compound; space group; system; method; remark; result; measured
wurtzite magnesia; -; -; PBE+D3(BJ); -; formation energy per atom -2.6 eV/atom; MgO (Fm-3m): formation enthalpy -601.7 kJ/mol (298 K, Kubaschewski thermochemical tables)
B2 Fe1 Rh5 Sc2; P4/mbm; -; DFT-PBE; -; formation energy per atom -0.7 eV/atom; -
CdSiSe2; P-6m2; -3% uniaxial strain along [0001], other dimensions held; rev-vdW-DF2; -; uniaxial tensile stress (negative in compression) -2.663 GPa; -
ScInN2; Imma; -; DFT-r2SCAN; -; atomic volume 12 Å³ per atom; -
C2 Nb1 Si1; P3m1; -; AM05; -; mean density of states in a window of roughly ±0.2 eV centred on EF 0.253 states/eV per atom; -
yttrium monochloride; R-3m; -; r2SCAN+D3(BJ); doubtful: the average over energy may be far from the value at the Fermi level itself, and can even change the other way; mean density of states in a window of roughly ±0.2 eV centred on EF 1.810 states/eV per atom; -
CoPt2Fe; Pmmm; -; DFT-PBE; -; magnetic moment per atom 1.4 μ_B/atom; -
K1 Rb1 S3; Cmc21; +1.5% uniaxial strain along [001]; DFT-PBEsol; -; "a-axis lattice constant 7.347 Å; cell length b 9.960 Å; unit-cell parameter c 7.589 Å; theoretical density 2.640 g/cm³; average nearest-neighbor distance ⟨dNN⟩ 2.532 Å; shortest K–neighbor distance in the first coordination shell 3.097 Å"; -
Ga1 In2 P1 Sb2; P3m1; -; PET-OMat-S (machine-learned potential); -; "isotropic shear modulus μ (Hill approximation) 22.85 GPa; Young's modulus E in the Hill approximation 58.39 GPa; elastic modulus C11 78.24 GPa; elastic modulus C12 28.41 GPa; elastic modulus C13 23.12 GPa; elastic modulus C33 88.28 GPa"; -
Au1 Cu1 Hf2 Si4; P-4m2; -0.8% biaxial strain in the (110) plane; PET-MAD-S 1.6 (machine-learned potential); -; "E_strain 1.728 meV atom⁻¹; average of the two in-plane principal stresses (tension taken as positive) -2.156 GPa"; -
Mo2 S1 Se3; -; ultrathin sheet, +0.8% uniaxial strain along a shortest lattice vector; DFT-PBEsol; -; "a-axis lattice constant 3.262 Å; cell length b 5.590 Å; average nearest-neighbor distance ⟨dNN⟩ 2.453 Å; thickness t measured between outermost atomic centres 3.374 Å; shortest Mo–neighbor distance in the first coordination shell 2.386 Å; maximum first-shell bond length around molybdenum 2.523 Å"; -
scandium tantalate; Pc; at 12 GPa; DFT-PBEsol; -; mh* (harmonic average over directions) 1.334 m_e; -
Al1 In1 P2; P-4m2; -; DFT (LDA); -; computed bandgap energy 1.5 eV; Al0.5In0.5P (alloy, F-43m): smallest direct gap 2.61 eV (film, 6e+17 carriers per cm³, p-type cladding layer in laser structure, photoreflectance)
O4 Sn3 Zn1; P4mm; at 3 GPa; r2SCAN+rVV10; -; relative change in volume ΔV/V0 -8.021 %; -
S3 Se4 Te1 Zr4; -; ultrathin sheet; DFT-r2SCAN; doubtful: it includes the strain energy of another functional's geometry; formation energy per atom -1.6 eV/atom; -
C5 Ta1 Zr4; I4/mmm; +1.6% uniaxial strain along [100]; DFT-PBE; -; computed bandgap energy 0.0 eV; -
white tin (tin); -; -; DFT-PBEsol; -; "mean density of states in a window of roughly ±0.2 eV centred on EF 0.467 states/eV per atom; avg. Fermi velocity vF 12.91 10⁵ m/s; energy relative to the diamond cubic phase -24.57 meV atom⁻¹"; -
Hf2 N5 Ti3; C2/m; +0.75% uniaxial strain along [001]; rSCAN; -; computed bandgap energy 0.0 eV; -
Al1 N3 Sc2; I4/mmm; -; DFT-r2SCAN; -; atomic volume 11 Å³ per atom; -
As2 In3 Sb1; Imm2; -; DFT-HSE06; doubtful: the step to a band edge, which was taken from another method's bands, may not hold here; computed bandgap energy 0.0 eV; -
B2 Co1 Ni1; Amm2; -3% biaxial strain in the (001) plane; DFT-PBEsol; doubtful; strain perpendicular to the (001) plane 2.742 %; -
Cr1 Hf2 N3; P-3m1; -; DFT-PBE; not the ground state; "theoretical density 11.69 g/cm³; average nearest-neighbor distance ⟨dNN⟩ 2.182 Å; a-axis lattice constant 3.166 Å; unit-cell parameter c 7.383 Å; average nearest-neighbor distance at the 6-coordinate Cr site 2.132 Å"; -
C2 Ga1 Nb1; P63mc; +3% biaxial strain in the (11-20) plane; DFT-PBEsol; doubtful; E_strain 16.44 meV atom⁻¹; -
BaAlSi; P-6m2; -1% biaxial strain in the (0001) plane; r2SCAN+D3(BJ); -; "mean density of states in a window of roughly ±0.2 eV centred on EF 0.460 states/eV per atom; avg. Fermi velocity vF 4.963 10⁵ m/s; E_strain 2.555 meV atom⁻¹; average of the two in-plane principal stresses (tension taken as positive) -1.542 GPa"; -
HfZrO4; P-4m2; -1.5% biaxial strain in the (001) plane, other dimensions held; MACE-MPA-0 (machine-learned potential); -; "E_strain 9.475 meV atom⁻¹; average of the two in-plane principal stresses (tension taken as positive) -9.060 GPa"; -
Ag1 Co1; R-3m; spins ferromagnetic; DFT-PBEsol; -; "a-axis lattice constant 2.670 Å; unit-cell parameter c 13.32 Å; theoretical density 10.10 g/cm³; average nearest-neighbor distance ⟨dNN⟩ 2.670 Å"; -
Pt1 S4 Zr1; P2/m; -; PBE+D3(BJ); -; "shortest Zr–neighbor distance in the first coordination shell 2.545 Å; maximum first-shell bond length around zirconium 2.555 Å"; -
ilmenite-type sodium niobium oxide; -; -; DFT (LDA); doubtful: it includes the strain energy of another functional's geometry; relative energy E_rel (reference: Cmcm structure) 5.60 meV atom⁻¹; -
Mo1 O6 Re1; P4mm; -; PET-OMAD-S (machine-learned potential); -; incompressibility 223 GPa; -
InAlN2; Pmn21; on the lattice of GaAlN2; PBE0@PBE; -; computed bandgap energy 3.4 eV; Al0.5In0.5N (alloy, wurtzite, P63mc): optical gap 2.56 eV (film, sputtered on sapphire, degenerate n-type 10^20-10^21 cm-3, Burstein-Moss shifted)
cubic SZO; Pm-3m; -; DFT (LDA); doubtful: it includes the strain energy of another functional's geometry; relative energy E_rel (reference: Pnma structure) 69.12 meV atom⁻¹; -
Ge1 Mn2 Mo1 O7; Cm; -3% biaxial strain in the (001) plane; PBE+U; -; magnetic moment per atom 0.9 μ_B/atom; -